According to GW (G0W0 from HSE06), Na3AlF6 [#139] has a calculated bandgap energy of 10.26 eV.

According to DFT-LDA, CIN [#160] has a bulk modulus of 17 GPa.

According to HSE06 hybrid DFT, Li2SnGeS4 [#8] has an enthalpy of formation of -0.83 eV atom⁻¹.

At the DFT-LDA level, Pt7Sn [#225] shows a D(E) averaged from about 0.2 eV below to about 0.2 eV above E_F of 1.135 states/eV per atom, a G_H of 60.11 GPa, a Young's modulus (Voigt–Reuss–Hill average) of 168.0 GPa, an elastic modulus C11 of 331.4 GPa, an elastic modulus C12 of 245.1 GPa and an elastic modulus C44 of 75.04 GPa.

At the EAM (force field) level, Ta4Au [#87] (remark: doubtful: it relaxed to a cell whose proportions differ from the given one's by over 8%) shows a G_H of 56.50 GPa, a Young's modulus (Voigt–Reuss–Hill average) of 152.2 GPa, an elastic modulus C11 of 241.9 GPa, an elastic modulus C12 of 120.4 GPa, an elastic modulus C13 of 138.9 GPa and an elastic modulus C33 of 212.2 GPa.

According to PBEsol+SOC, VMn2Sn [#123] (remark: doubtful) has a D(E) averaged from about 0.2 eV below to about 0.2 eV above E_F of 0.712 states/eV per atom, a largest single-site spin moment (m_max) of 1.915 μB and a largest orbital moment magnitude on any atom of 0.021 μB.

At the GGA-PBEsol level, Zn3Hg2S4Te [#44] (-1.6% biaxial strain in the (001) plane) shows a volume per atom of 22.9 A^3/atom.

At the GGA-PBEsol level, PbO2 [#62] shows a volume per atom of 13.3 A^3/atom. In the lab, PbO2 (P42/mnm) shows a volume of 13.88 Å³/atom (diffraction).

At the GGA-PBEsol level, VSe [#63] shows a largest single-site spin moment (m_max) of 2.000 μB.

According to PET-OMat-S (machine-learned potential), Ti4FeC2N3 [#160] has a lowest optical-branch frequency at the BZ center (negative for an imaginary mode) of 114.6 cm^-1.

At the r2SCAN meta-GGA level, Au6CdBi [#25] shows a volume per atom of 19.4 A^3/atom.

At the r2SCAN meta-GGA level, Rb2TeO2F4 [#87] shows an electron effective mass of 0.90 m_e.